{"compound": "Nb₂Si₄TaTi", "space_group": "Pmm2", "system": "+2% uniaxial strain parallel to [100]", "method": "DFT (PBEsol)", "mean atomic volume [A^3/atom]": 15.3}
{"compound": "ordered Ge₀.₁₂₅Si₀.₈₇₅", "space_group": "P4̄3m", "system": "-2% uniaxial strain parallel to [111]", "method": "MACE-MPA-0 (machine-learned potential)", "mean atomic volume [A^3/atom]": 20.5}
{"compound": "ClI₂PbTl", "space_group": "P4/mmm", "system": "external pressure of 3 GPa", "method": "PET-MAD-S 1.6 (machine-learned potential)", "mean atomic volume [A^3/atom]": 39.3}
{"compound": "LuTe", "space_group": "P63/mmc", "measured": "LuTe (Fm-3m): volume = 26.48 Å³/atom (diffraction)", "method": "DFT (PBEsol)", "mean atomic volume [A^3/atom]": 26.3}